{"formula": "triclinic Ag7CuGa7MnO8S8", "sg": "P1", "xc": "DFT-HSE06", "theoretical least direct gap [eV]": 0.87}
{"formula": "monoclinic ordered AgAlSe0.5S1.5", "sg": "C2", "xc": "DFT-HSE06", "theoretical least direct gap [eV]": 2.95, "theoretical band gap with spin-orbit coupling [eV]": 2.93}
{"formula": "trigonal RaS4Se3", "sg": "P3", "xc": "DFT-HSE06", "theoretical least direct gap [eV]": 2.22}
{"formula": "Mg5Re2N8", "sg": "Pm", "xc": "DFT-HSE06", "theoretical least direct gap [eV]": 3.57}
{"formula": "rhombohedral F6SbTl", "sg": "R-3", "xc": "DFT-HSE06", "theoretical least direct gap [eV]": 5.89}
{"formula": "hexagonal Na6S5Se", "sg": "P-62m", "xc": "DFT-HSE06", "theoretical least direct gap [eV]": 2.13, "theoretical band gap with spin-orbit coupling [eV]": 2.07}
{"formula": "K2TcO3F3", "sg": "P3m1", "xc": "r²SCAN+rVV10", "theoretical least direct gap [eV]": 3.36}
{"formula": "orthorhombic ordered CdTe0.25Se0.75", "sg": "Pmm2", "xc": "DFT-HSE06", "theoretical least direct gap [eV]": 1.28, "theoretical band gap with spin-orbit coupling [eV]": 1.14}
{"formula": "trigonal CCaN13Si8Y3", "sg": "P3", "xc": "DFT-HSE06", "theoretical least direct gap [eV]": 4.50, "theoretical band gap with spin-orbit coupling [eV]": 4.36}
{"formula": "MgAl2O4", "sg": "Pnma", "xc": "DFT-HSE06", "theoretical least direct gap [eV]": 6.62}
{"formula": "triclinic Al7O48TlW12", "sg": "P1", "xc": "DFT-HSE06", "theoretical least direct gap [eV]": 4.84, "theoretical band gap with spin-orbit coupling [eV]": 4.85}
{"formula": "Cs2B6H6", "sg": "Fm-3m", "xc": "DFT-HSE06", "theoretical least direct gap [eV]": 5.34, "theoretical band gap with spin-orbit coupling [eV]": 5.16}
{"formula": "tetragonal CrF4Sr", "sg": "I4/mcm", "xc": "DFT-HSE06", "theoretical least direct gap [eV]": 4.99}
{"formula": "hexagonal AsGe", "sg": "P6_3/mmc", "xc": "DFT-HSE06", "theoretical least direct gap [eV]": 1.24, "theoretical band gap with spin-orbit coupling [eV]": 0.57, "measured": "AsGe (monoclinic layered, C2/m): band gap = 0.8 eV (single crystal, 77 K, scanning tunnelling spectroscopy)"}
{"formula": "orthorhombic Ac3AsNSb", "sg": "Pnma", "xc": "DFT-HSE06", "theoretical least direct gap [eV]": 0.69, "theoretical band gap with spin-orbit coupling [eV]": 0.59}
{"formula": "Sr3GeN3", "sg": "R-3", "xc": "DFT-HSE06", "theoretical least direct gap [eV]": 1.17, "theoretical band gap with spin-orbit coupling [eV]": 0.79}
{"formula": "Nb2Se9", "sg": "P-1", "xc": "DFT-HSE06", "theoretical least direct gap [eV]": 1.52, "theoretical band gap with spin-orbit coupling [eV]": 1.47}
{"formula": "double perovskite Ba2CdWO6", "sg": "Fm-3m", "xc": "DFT-HSE06", "theoretical least direct gap [eV]": 4.74, "theoretical band gap with spin-orbit coupling [eV]": 4.45}
{"formula": "rhombohedral InNaSe2", "sg": "R-3m", "xc": "DFT-HSE06", "theoretical least direct gap [eV]": 2.12}
{"formula": "orthorhombic BaBiO3", "sg": "Pnma", "xc": "DFT-PBEsol", "theoretical least direct gap [eV]": 1.17}
{"formula": "Mg3N2", "sg": "Amm2", "xc": "DFT-r2SCAN", "theoretical least direct gap [eV]": 0.71, "measured": "Mg3N2 (anti-bixbyite, Ia-3): band gap = 2.8 eV"}
{"formula": "triclinic As2MgO10SnTi", "sg": "P-1", "xc": "DFT-HSE06", "theoretical least direct gap [eV]": 4.83}
{"formula": "rhombohedral B6Ba2O12Sn", "sg": "R-3", "xc": "DFT-HSE06", "theoretical least direct gap [eV]": 4.63, "theoretical band gap with spin-orbit coupling [eV]": 4.45}
{"formula": "monoclinic Cr2CuO7", "sg": "C2/c", "xc": "r²SCAN+U+rVV10", "theoretical least direct gap [eV]": 2.00}
{"formula": "cubic CsRbTe", "sg": "F-43m", "xc": "DFT-HSE06", "theoretical least direct gap [eV]": 3.00, "theoretical band gap with spin-orbit coupling [eV]": 2.44}
{"formula": "monoclinic Bi2O8ScY", "sg": "P2/c", "xc": "DFT-HSE06", "theoretical least direct gap [eV]": 2.56, "theoretical band gap with spin-orbit coupling [eV]": 2.60}
{"formula": "Mg5Te4Se", "sg": "R-3m", "xc": "HSE06+D3", "theoretical least direct gap [eV]": 2.04, "density [g/cm³]": 5.03}
{"formula": "triclinic BeLaMgN4P", "sg": "P1", "xc": "DFT-HSE06", "theoretical least direct gap [eV]": 3.79, "density [g/cm³]": 4.71}
{"formula": "Si3AsH6", "sg": "P-3", "xc": "DFT-r2SCAN", "theoretical least direct gap [eV]": 4.01}
{"formula": "tetragonal Ag2O2Sr", "sg": "I4_1/amd", "xc": "DFT-HSE06", "theoretical least direct gap [eV]": 2.66, "theoretical band gap with spin-orbit coupling [eV]": 2.64}
{"formula": "SnHPO3", "sg": "P-1", "xc": "DFT-HSE06", "theoretical least direct gap [eV]": 4.86, "theoretical band gap with spin-orbit coupling [eV]": 4.25}
{"formula": "triclinic Ge3KNa2S6", "sg": "P-1", "xc": "HSEsol", "theoretical least direct gap [eV]": 2.77, "theoretical band gap with spin-orbit coupling [eV]": 2.77, "density [g/cm³]": 2.65, "energy above competing phases [meV/atom]": 15}